Simulation summary

ScInY2O6 (space group R3)
functional: r²SCAN0
calculated band gap: 6.65 eV

trigonal ordered Cd0.5Zn0.5S (space group P-3m1, trigonal)
functional: rev-vdW-DF2
hole mass (harmonic mean over directions): 1.154 m_e

orthorhombic titanium dioxide (space group Pca21, orthorhombic), at p = 6 GPa
functional: SevenNet-0+D3(BJ) (machine-learned potential)
volume: 10.0 Å³ per atom
measured: TiO2 (P42/mnm) at ambient pressure: volume 10.38 Å³/atom (diffraction)

NdLaBr4, sheet
functional: GGA-PBEsol
net moment: 0.70 μB per atom

trigonal MgZn5Se3Te3 (space group P3m1, trigonal)
functional: HSE06@PBE
calculated smallest direct gap: 1.553 eV

trigonal ordered ZnSe0.5Te0.5 (space group P3m1, trigonal)
functional: PBE+rVV10L
energy of formation: -0.51 eV per atom

monoclinic ordered In0.5Ga0.125Al0.375N (space group Cm, monoclinic), biaxially strained by +0.5% in the (001) plane
functional: GGA-PBE
volume: 13.4 Å³ per atom

tetragonal ordered W0.25Mo0.75 (space group P4/mmm, tetragonal)
functional: PET-OMat-S (machine-learned potential)
bulk modulus: 259 GPa